Computed values

CsPrZnTe3 (Cmcm) by HSE (remark: 4f levels left out) → computed least direct gap 2.07 eV [measured: band gap = 2.12 eV (orthorhombic, approximate)]
defect chalcopyrite mercury indium selenide by HSE → computed least direct gap 1.46 eV [measured: band gap = 1.45 eV]
NiSe4S2Br2 (P-1) by HSE → computed least direct gap 1.91 eV
MnGe4Te5 (Pmn21) by r²SCAN → computed least direct gap 0.84 eV
orthorhombic potassium calcium trichloride by HSE → computed least direct gap 6.99 eV
scheelite-type barium tungsten oxide by HSE → computed least direct gap 6.39 eV, computed band gap with spin-orbit coupling 6.29 eV
(ClOF3)2(Cl2) (P-1) by HSE → computed least direct gap 3.37 eV
K3O(NO2) (Pmm2) by r2SCAN+rVV10 → computed least direct gap 0.44 eV
CdHfF6 (Fm-3m) by r²SCAN → computed least direct gap 7.03 eV
Y2Mg2N3Cl (R-3m) by HSE → computed least direct gap 2.71 eV
K3InBr4 (Pm-3m) by HSE → computed least direct gap 2.51 eV
NaCaBi (Pnma) by HSE → computed least direct gap 0.81 eV
Ca4LaSbTe4 (Cmcm) by HSE → computed least direct gap 0.98 eV
LaPS (Pnma) by HSE → computed least direct gap 1.28 eV
Cs2HgCdF6 (Fm-3m) by HSE → computed least direct gap 3.73 eV
K2AgI3 (Pnma) by HSEsol → computed least direct gap 3.66 eV, density 4.13 g/cm³, energy above competing phases -3 meV/atom
LiCr2F6 (Pc) by r²SCAN → computed least direct gap 0.41 eV
MoIBr3 (P2_1/m) by r2SCAN+rVV10 → computed least direct gap 1.42 eV
BaAl2SiTe6 (P1) by HSE → computed least direct gap 2.38 eV
scheelite-type barium molybdate(VI) (I4_1/a) by HSE → computed least direct gap 5.73 eV, density 4.88 g/cm³, energy above competing phases -145 meV/atom [measured: optical gap = 4.5 eV (scheelite, powder, ball-milled 5 h at 500 rpm, crystallite size 24 nm, UV-Vis absorption), density = 4.975 g/cm³ (scheelite)]
SrBiO2Br (Cmcm) by HSEsol → computed least direct gap 4.50 eV, density 6.64 g/cm³, energy above competing phases -78 meV/atom
Rb2SiI6 (P4/mnc) by HSE → computed least direct gap 1.12 eV
KC2O3F3 (Cm) by PBE0 → computed least direct gap 7.88 eV, density 1.58 g/cm³, energy above competing phases 28 meV/atom
KVCl6 (F-43m) by HSE → computed least direct gap 1.78 eV